Calculated properties

A neutral Ca-site vacancy in CaNi₄Sb₂ (space group P4₂/mnm) (28 atoms per supercell) was studied in r²SCAN, where its DOS within ~0.4 eV of E_F equals 0.814 states/eV per atom.

Ta substituting for Cu in TiCu2Al (space group Fm-3m) (1 in 16) was studied in r²SCAN, where its cell length a equals 6.024 Å, its average bond length at the dopant site (8 nearest neighbors) equals 2.669 Å and its relative change in volume per atom equals 2.223 %.

When UO3 (Pm-3m) is measured, the volume is 18.06 Å³/atom (diffraction). Within r²SCAN+D3(BJ), α-uranyl oxide (space group P3̄m1) is found to have an atomic volume of 12.7 Å³ per atom.

The (010) surface of LaNi2Al5 (space group Immm) (10.5 Å film) was studied in GGA-PBEsol, where its work function φ equals 3.97 eV.

A slab model of the (101̄0) surface of MgSr₅ (thickness ≈ 12 Å, indexed as {11-20} in the underlying hexagonal cell, Ba substituted for the outermost Sr) was studied in HSEsol, where its calculated bandgap energy equals 0.00 eV.

Within r²SCAN, CuInSc (space group P6₃/mmc) is found to have a cell length a of 4.500 Å and a unit-cell parameter c of 6.397 Å.

FeNi₃Pt (space group Cm) was studied in rMS-RPBEl, where its DOS within ~0.4 eV of E_F equals 0.934 states/eV per atom, its spin polarisation in the vicinity of the Fermi level equals -62.78 % and its maximum spin magnetic moment on a single atom equals 2.867 Bohr magnetons.

Within PET-OMat-S (machine-learned potential), Nb4WC2N3 (space group P3m1) is found to have a Hill-averaged shear modulus G_H of 164.2 GPa, a Hill Young's modulus E_H of 416.2 GPa, an elastic constant C11 of 513.4 GPa, an elastic constant C12 of 176.1 GPa, an elastic constant C13 of 168.4 GPa and an elastic constant C33 of 643.3 GPa.

C-site P (site 1 of 2) in C₃SbTi₄ (space group P6₃/mmc) (16.7% P substitution) was studied in LDA, where its DOS within ~0.4 eV of E_F equals 0.464 states/eV per atom.

In experiments on CaIn2S4 (spinel, Fd-3m), the density is 4.198 g/cm³ (X-ray density). calcium indium sulfide (space group I422) was studied in HSE, where its crystal density equals 3.823 g/cm³, its mean nearest-neighbor separation equals 2.567 Å, its cell length a equals 7.323 Å, its unit-cell parameter c equals 6.446 Å and its mean S–neighbor distance (2 nearest neighbors) equals 2.473 Å.

The (112̄0) facet of CoNi₂Ru (space group R3̄m) (thickness t = 7.6 Å) was studied in HSE, where its magnetic moment equals 1.25 μB/atom.

The (100) facet of CrNiP₂Sr (space group I4̄m2) (thickness t = 15.2 Å) was studied in GGA-PBEsol (remark: doubtful), where its magnetic moment equals 0.17 μB/atom.

A slab model of the (110) surface of AgHfZr₂ (ca. 9 Å thick, outermost zirconium exchanged for scandium) was studied in HSE, where its calculated bandgap energy equals 0.00 eV.

Within MACE-MPA-0 (machine-learned potential), a neutral N-on-C antisite in CN₂NbZr₂ (space group I4/mmm) (30-site supercell, all Δμ = 0 relative to the elemental phases) is found to have an energy of formation of -0.82 eV.

Within r²SCAN, Hf substituting for Ti in TiVRu (space group I4mm) (1 in 9) is found to have an energy of substitution of 0.51 eV.

An ultrathin sheet of ReSTe (space group P1̄) (3L) was studied in LDA, where its CBM depth below vacuum equals 4.31 eV.